Calculated properties

Compound & Space group & experimental value & Method & Result \\
\hline
SrCd2As2 & P-3m1 & - & r²SCAN & V/N 25.9 Å³/atom \\
Ti$_{14}$Sn$_4$TaMoO$_{40}$ & P$\bar{1}$ & - & HSE06 & calculated band gap 1.06 eV \\
Ba$_8$Ni$_3$Ta$_4$O$_{24}$ & R$\bar{3}$m & - & r2SCAN+U & D$_{calc}$ 7.17 g cm⁻³ \\
(0 0 1)-oriented TlCrGeSeS$_3$ surface & R$\bar{3}$ & - & r²SCAN & surface energy γ 0.06 J/m^2 \\
(3 1 0)-oriented LiMg$_4$CoF$_{12}$ surface & P2$_1$2$_1$2 & - & r²SCAN & CO adsorption energy with the functional used in this calculation -1.21 eV; intramolecular bond distance in adsorbed CO 1.120 Å \\
Sr3U2N6 & C2/m & - & r²SCAN & V/N 17.3 Å³/atom \\
KBi$_2$ & Cmcm & - & r2SCAN+rVV10 & total magnetic moment per atom 0.00 μB per atom \\
CrMn$_7$Si$_2$B$_3$ & Pmmn & - & r²SCAN & V/N 10.6 Å³/atom \\
TlDyO2 & R-3m & - & HSE06 & D$_{calc}$ 9.78 g cm⁻³; energy above the convex hull of competing phases 120 meV atom⁻¹ \\
KCuAu4 & Cmmm & - & r²SCAN & calculated band gap 0.00 eV \\
Ag2MoO4 & Cmcm & Ag2MoO4 (Fd-3m): optical gap = 3.38 eV (the highest of five samples, the lowest being 3.30 eV, at an unstated temperature, by diffuse reflectance, on a powder) & HSE06 & calculated E$_g$ (direct) 3.49 eV; calculated band gap with SOC 3.37 eV \\
K4Li2Ba3Mg3H18 & P-3m1 & - & r²SCAN & formation enthalpy -0.42 eV per atom \\
BaSr$_2$La$_2$YTe$_6$ & P$\bar{3}$m1 & - & r2SCAN+rVV10 & bulk modulus B$_0$ 47 GPa \\
KBe6I13 & R-3 & - & r2SCAN+rVV10 & V/N 32.5 Å³/atom \\
Ni$_2$Pt & C2/c & - & r²SCAN & largest atomic magnetic moment 0.89 μ_B; volume magnetization μ$_{0M}$ 0.63 T; magnitude of the spin polarisation of the Fermi-level density of states 75 %; energy of the lowest non-ferromagnetic order relative to the ferromagnetic state 61 meV per magnetic atom \\
LiZn$_2$BO$_4$ & Pmn2$_1$ & - & r²SCAN & energy above the convex hull of competing phases 17 meV atom⁻¹ \\